Within r2SCAN+D3(BJ), hafnium platinum sulfide (Hf2PtS6) [R-3, rhombohedral] (in the unit cell of Hf2PtSe6) is found to have a K_0 of 15 GPa.
Within DFT-r2SCAN, LiMgFeO3 [Imm2] (+0.75% uniaxial strain along [001]) is found to have a longest O–neighbour distance in the first coordination sphere of 2.249 angstrom and a mean transverse strain ε_trans of -0.116 %.
Within DFT-PBEsol, NbS2 [I41/a] is found to have a frequency of the lowest Γ-point optical mode (negative values denote imaginary frequencies) of 48.33 1/cm.
Within SevenNet-l3i5 (machine-learned potential), cubic perovskite KMgCl3 is found to have a speed of sound (longitudinal, polycrystalline) of 4.908 km/s, a transverse wave speed c_T in a polycrystalline solid of 2.747 km/s and an elastic Debye temperature θ_D of 309.9 K.
Within OFR2, ZrTaGeSn [P3m1, trigonal] is found to have an average DOS within approximately ±0.4 eV of the Fermi level of 0.530 states/eV per atom.
BaLaFeRuO6 [P-421m, tetragonal] was studied in DFT-r2SCAN, where its volume per atom equals 12.5 Å³ per atom.
hafnium manganese phosphide (HfMn2P2) [I4/mmm, tetragonal] was studied in DFT-PBEsol, where its volume per atom equals 12.8 Å³ per atom.
USiS [P4/nmm, tetragonal] (ε_biax = +2.4% in the (001) plane) was studied in PET-OMat-S (machine-learned potential), where its E_strain equals 18.02 meV per atom and its mean in-plane stress (negative in compression) equals 6.038 GPa.
ScNi2 [Fd-3m] (at 10 GPa) was studied in LDA (VWN), where its average DOS within approximately ±0.2 eV of the Fermi level equals 0.664 states/eV per atom.
Within vdW-DF3-opt2, Te3Se4 [C2/m] (at 4.5 GPa) (remark: doubtful: it relaxed to a cell whose proportions differ from the given one's by over 8%) is found to have an average DOS within approximately ±0.2 eV of the Fermi level of 0.439 states/eV per atom.
Ca2TaCo4Si3 [P-4m2] (on the lattice of Ca2TaIr4Si3) was studied in DFT-r2SCAN, where its K_0 equals 56 GPa.
Within AM05, intermetallic MgTaPt2 [Fm-3m, cubic] is found to have an average DOS within approximately ±0.2 eV of the Fermi level of 0.709 states/eV per atom and a mean Fermi velocity ⟨v_F⟩ of 4.852 10⁵ m/s.
Bi2O2Se [I4/mmm, tetragonal] (-2.4% strain along [100], no Poisson relaxation) was studied in DFT-PBEsol, where its m_e* equals 0.16 m_0. When unstrained Bi2O2Se (I4/mmm) is measured, the electron mass is 0.13 m_e (in the basal plane, Shubnikov-de Haas oscillations).
HgMg5Se4Te2 [P3m1] was studied in LC-ωPBE, where its theoretical minimum vertical band gap equals 6.031 eV.
Within DFT-PBEsol, In4Al2P3As3 [P3m1] is found to have a transverse wave speed c_T in a polycrystalline solid of 2.658 km/s and an elastic Debye temperature θ_D of 302.2 K.
Within PET-OMat-S (machine-learned potential), Fe5Ir4 [I4/mmm] (remark: not the ground state) is found to have a K_0 of 119 GPa.